Computed values

BaGaN (space group C2/m) by r2SCAN+rVV10 => largest atomic moment 0.16 μB, magnetisation 0.00 T, size of the spin polarisation at Fermi level 0.00 %, lead of parallel spins over the best other order -21 meV per magnetic atom
OsGa$_{15}$Si$_8$Te$_8$ (space group C2, No. 5) by r2SCAN+rVV10 (remark: the magnetic order is undecided) => largest atomic moment 0.35 μB, magnetisation 0.01 T, size of the spin polarisation at Fermi level 66 %, lead of parallel spins over the best other order 3 meV per magnetic atom
spinel ZnCr$_2$S$_4$ by r²SCAN => largest atomic moment 2.77 μB, magnetisation 0.56 T, lead of parallel spins over the best other order 1 meV per magnetic atom [lab value: saturation moment per atom 0.8571 μB (single crystal, in a saturating field, 1.5 K, pulsed-field magnetisation)]
NiVO4 (space group C2/m) by r2SCANh (remark: the magnetic order is undecided) => largest atomic moment 0.92 μB, magnetisation 0.18 T, lead of parallel spins over the best other order -1 meV per magnetic atom
Co$_3$Pd$_5$ (space group Cmmm, No. 65) by r²SCAN => largest atomic moment 2.21 μB, magnetisation 0.81 T, size of the spin polarisation at Fermi level 61 %, lead of parallel spins over the best other order 46 meV per magnetic atom
Mn$_5$Ge$_2$Si (space group Cmcm, No. 63) by r²SCAN => largest atomic moment 3.38 μB, magnetisation 1.59 T, size of the spin polarisation at Fermi level 20 %, lead of parallel spins over the best other order 22 meV per magnetic atom
Ca2MnF6 (space group I4/mmm) by r2SCAN+U => largest atomic moment 4.44 μB, magnetisation 0.00 T, lead of parallel spins over the best other order -5 meV per magnetic atom
CrSn7O16 (space group C2) by r2SCANh (remark: the magnetic order is undecided) => largest atomic moment 1.72 μB, magnetisation 0.08 T, lead of parallel spins over the best other order 0.0 meV per magnetic atom
MnTi$_{15}$S$_{32}$ (space group Cm, No. 8) by r²SCAN (remark: the magnetic order is undecided) => largest atomic moment 2.97 μB, magnetisation 0.04 T, lead of parallel spins over the best other order 0.0 meV per magnetic atom
Mg2NiO3 (space group C2/m) by r2SCAN+U+rVV10 => largest atomic moment 1.69 μB, magnetisation 0.00 T, lead of parallel spins over the best other order -2 meV per magnetic atom
Bi$_{24}$MoSb$_7$Te$_{48}$ (space group Cm, No. 8) by r2SCAN+rVV10 (remark: the magnetic order is undecided) => largest atomic moment 2.15 μB, magnetisation 0.01 T, lead of parallel spins over the best other order 0.0 meV per magnetic atom
MnCo$_2$In$_8$ (space group Cmmm, No. 65) by r²SCAN => largest atomic moment 3.61 μB, magnetisation 0.00 T, size of the spin polarisation at Fermi level 0.00 %, lead of parallel spins over the best other order -9 meV per magnetic atom
ScFe$_2$Si$_2$ (space group Pbcm, No. 57) by r²SCAN => largest atomic moment 2.20 μB, magnetisation 0.00 T, lead of parallel spins over the best other order -94 meV per magnetic atom
Sc3Ge (space group P42/n) by r²SCAN (remark: the magnetic order is undecided) => largest atomic moment 0.33 μB, magnetisation 0.20 T, size of the spin polarisation at Fermi level 1 %, lead of parallel spins over the best other order 0.0 meV per magnetic atom
BaGd$_2$Te$_4$ (space group Pnma, No. 62) by r²SCAN (remark: the magnetic order is undecided) => largest atomic moment 7.03 μB, magnetisation 0.00 T, lead of parallel spins over the best other order -1 meV per magnetic atom
Pr$_3$ScCo$_8$Sb$_8$ (space group P4/mmm, No. 123) by r²SCAN (remark: 4f moments left out; the magnetic order is undecided) => largest atomic moment 1.05 μB, magnetisation 0.00 T, size of the spin polarisation at Fermi level 7 %, lead of parallel spins over the best other order -4 meV per magnetic atom